Simulation summary

Gd2CN2O2 (P-3m1) by PBEsol => net spin moment 2.00 μ_B/atom
MnCo2PtNi4 (#123) by PBEsol => net spin moment 1.09 μ_B/atom
MnCo2Al (Fm-3m) by LDA => net spin moment 1.00 μ_B/atom [measured: saturation moment per atom 0.99 μB (polycrystal, 5 K, SQUID magnetometry)]
dicalcium ruthenate (#64), at p = 12 GPa by r2SCAN => net spin moment 0.29 μ_B/atom
Ba3RuO5 (#71) by MS-PBEl => net spin moment 0.13 μ_B/atom
Co2Fe2Ni3 (#8) by HISS => net spin moment 1.77 μ_B/atom
Cs4CrSnBr12 (#166) by TM => net spin moment 0.13 μ_B/atom
MnRuRhGa (#160), at p = 3 GPa by HSE06 => net spin moment 0.00 μ_B/atom
Fe4TiSnO8 (#119) by r2SCAN => net spin moment 0.00 μ_B/atom
Cs2NaVI6 (#164), applied [1-100]–[0001] shear of +4.5% by r2SCAN => net spin moment 0.20 μ_B/atom
AgFeIr2 (#225) by HSE06 => net spin moment 1.39 μ_B/atom
Cs2KVBr6 (#225), AFM, alternating (001) planes by PBEsol => net spin moment 0.00 μ_B/atom
Cr6In6P2N (#12) by r2SCAN => net spin moment 1.18 μ_B/atom
Eu4PdCuZn2 (#187) by HSE03 => net spin moment 3.69 μ_B/atom
CoNi (P-3m1) by LDA => net spin moment 1.11 μ_B/atom [measured: CoNi (Fm-3m): saturation moment per atom 1.2 μB (extrapolated to 0 K and infinite field, magnetic induction)]
FeNi8Au2 (C2/m), on the lattice of FeNi8Cu2 by r2SCAN => net spin moment 0.72 μ_B/atom